Simulation summary

Formula & Space group & System & Functional & Calculated energy gap [eV] & measured \\
\hline
SrCdF₄ & #166 & - & PBEsol & 4.06 & - \\
ordered Cd₀.₅Zn₀.₅S₀.₇₅Se₀.₂₅ & #156 & +1.5% uniaxial deformation along [0001] & PBEsol & 0.99 & - \\
ScGaZnO₄ & #160 & in the InGaZnO₄ lattice & PBEsol & 2.20 & - \\
SnBiSbSe4 & - & sheet & HSE06 & 0.83 & - \\
Ca₂CdH₆ & #139 & in the Ca₂HgH₆ lattice & HSEsol & 0.44 & - \\
weberite-type Y₃TaO₇ & #20 & - & LDA & 3.44 & - \\
diamond cubic silicon & - & - & GW (G0W0@PBE) & 1.09 & band gap = 1.12 eV (diamond structure) \\
InAl2P2As & Imm2 & - & PBEsol & 1.13 & - \\
Cu₇Zn & #10 & -3% strain along [100], no Poisson relaxation & r²SCAN & 0.00 & - \\
KLaTi₂O₆ & #121 & +2% uniaxial deformation along [001] & PBEsol+U & 2.31 & - \\
cubic aluminum antimonide & - & (111)-plane biaxial strain: +4.5%, cell clamped out of plane & GW (G0W0@PBE) & 1.05 & unstrained AlSb (sphalerite, F-43m): band gap = 1.6 eV (298 K) \\
TiSe₂ (titanium diselenide) & - & atomically thin sheet & r2SCAN+rVV10 & 0.00 & - \\
CsGaO₂ & #227 & - & mBJ & 4.95 & - \\
Janus SnSSe & P3m1 & - & LDA & 0.56 & SnSSe (alloy, P-3m1): band gap = 1.59 eV (nanostructure, diffuse reflectance) \\
La₂YScO₆ & #38 & - & HSE06 & 4.81 & - \\
cubic hafnium oxide & - & - & MS2 & 3.88 & HfO2 (phase not stated): band gap = 5.8 eV (approximate) \\
CaCdGeP₂ & #186 & +2% uniaxial deformation along [11-20] & HSE06 & 0.17 & - \\
HfSSe & #156 & - & PBE0 & 2.08 & - \\
2H-copper gallium oxide & - & - & HSE06 & 2.43 & CuGaO2 (phase not stated): optical gap = 3.6 eV (direct absorption edge, at F and L points) \\
GaIn₆P₇ & #160 & - & r²SCAN & 0.90 & - \\
HfB2 & P6/mmm & on the lattice of AlB2 & rSCAN & 0.00 & unstrained HfB2 (phase not stated): band gap = 0 eV (metallic, no gap) \\
wurtzite cadmium telluride & - & at a pressure of 1.5 GPa & HSE06@PBE & 1.43 & CdTe (P63mc): band gap = 1.47 eV (film, UV-Vis absorption) \\
RbAuO₂ & #63 & in the CsAuO₂ lattice & PBE+rVV10L & 1.54 & - \\
cubic gallium nitride & - & +2.4% uniaxial deformation along [001] & PBE & 1.44 & unstrained GaN (cubic, F-43m): band gap = 3.3 eV \\